{"formula": "Na3CrH6", "sg": "C2/m, monoclinic", "xc": "mBJ", "largest spin moment on one atom [μB]": 2.846, "median energy of the optical transitions [eV]": 8.458}
{"formula": "W2MoVTe8", "sg": "P3m1, trigonal", "xc": "MS2", "largest spin moment on one atom [μB]": 1.066}
{"formula": "FeGaO3", "sg": "P6_3/mmc, hexagonal", "case": "spins parallel", "xc": "LDA", "largest spin moment on one atom [μB]": 4.008, "experimental value": "FeGaO3 (Pna21): ordered moment = 4.5 μB (for Fe, Fe2 site)"}
{"formula": "Mg2MnN3", "sg": "P-1, triclinic", "case": "-2% uniaxial strain along [001]", "xc": "SOGGA11", "largest spin moment on one atom [μB]": 0.856}
{"formula": "Fe2NiP", "sg": "I-4", "xc": "PBE", "largest spin moment on one atom [μB]": 2.270}
{"formula": "Cs2LiCrH6", "sg": "P-3m1, trigonal", "case": "spins alternating (0001) planes", "xc": "SOGGA", "largest spin moment on one atom [μB]": 2.861, "energy relative to the ferromagnetic start [meV per Cr atom]": 0.31}
{"formula": "hedenbergite (CaFeSi2O6)", "case": "spins alternating (001) planes", "xc": "r2SCAN", "largest spin moment on one atom [μB]": 3.654}
{"formula": "BaNiS2O8", "sg": "R-3, rhombohedral", "xc": "MS0", "largest spin moment on one atom [μB]": 1.771}
{"formula": "ilmenite NiTiO3", "sg": "R-3", "case": "-2% uniaxial strain along [0001]", "xc": "HSE06", "largest spin moment on one atom [μB]": 1.716, "energy relative to the unstrained cell [meV/atom]": 3.138, "uniaxial stress, positive in tension [GPa]": -4.776, "experimental value": "unstrained NiTiO3 (R-3): ordered moment = 2.3 μB (for Ni, neutron diffraction)"}
{"formula": "ScCo2TaO6", "sg": "R3, rhombohedral", "xc": "MGGAC", "largest spin moment on one atom [μB]": 2.514}
{"formula": "Y4V3GaO12", "sg": "P-1, triclinic", "case": "on the lattice of Y4Al3GaO12", "xc": "r2SCAN", "largest spin moment on one atom [μB]": 1.805}
{"formula": "Tl2MnSiSe4", "sg": "I-42m", "xc": "LDA", "largest spin moment on one atom [μB]": 4.352}